Calculated properties

- scheelite-type MoBaO₄ (space group I4₁/a), ε_biax = -1.5% in the (001) plane: GGA-PBEsol static relative permittivity 10.1 [expt.: unstrained MoBaO4 (I41/a): static permittivity = 9.3 (ceramic, microwave frequency)]
- VP₂ (space group C2/m), -0.8% [001] uniaxial strain: GGA-PBEsol V/N 13.2 Å3/atom
- GaIn₂N₂As (space group P3m1): TASK density of electronic states g(E) within roughly 0.2 eV on either side of the Fermi level 0.068 states/eV per atom
- Ga₃AlAsSb₃ (space group Pmm2): GGA-PBEsol compression modulus 56 GPa
- TaHf₃C₂N₂ (space group Cmmm): HISS+SOC density of electronic states g(E) within roughly 0.2 eV on either side of the Fermi level 0.214 states/eV per atom
- InNaCs₂Cl₄ (space group P2/m): r²SCAN computed minimum direct band gap 3.391 eV
- Sc₂RbCl₇ (space group Cmmm), ε_biax = -1.5% in the (001) plane: r²SCAN static relative permittivity 11.8
- TiHfS₂Se₂ (space group P3m1): DFT-LDA heat of formation -1.38 eV atom⁻¹
- Sn₂Rh (space group I4/mcm), ε_biax = +2% in the (001) plane: vdW-DF-cx V/N 20.5 Å3/atom [expt.: unstrained Sn2Rh (I4/mcm): volume = 19.25 Å³/atom (diffraction)]
- YKS₂ (space group R3̄m), ε_biax = +2% in the (112̄0) plane: WC computed band gap 2.21 eV [expt.: YKS2 (R-3m): optical gap = 4.01 eV (at room temperature, from photoluminescence excitation spectra, on an Eu-doped single crystal)]
- YTi3 (space group P63/mmc), on the lattice of YZr3: r²SCAN mean nearest-neighbour distance 2.958 Å, mean distance d_avg of the 12 nearest atoms from the Ti site 3.276 Å
- cinnabar (HgS): sX-LDA computed band gap 1.99 eV [expt.: band gap = 2.0 eV]
- Sn₂TeS₆ (space group P3̄1m): PET-OMat-S+D3(BJ) (machine-learned potential) compression modulus 31 GPa
- MgS₂ (space group Pa3̄), ε_biax = -1% in the (001) plane: r²SCAN E(ε) − E(0) 1.806 meV atom⁻¹, avg. in-plane stress (+ = tension) -1.489 GPa
- In₂Si₂O₇ (space group P2₁/c): HSE computed band gap 4.66 eV
- RbAuI2 (space group P63/mmc): r²SCAN (remark: without LO-TO splitting) highest-frequency Γ mode without LO–TO splitting 205 1/cm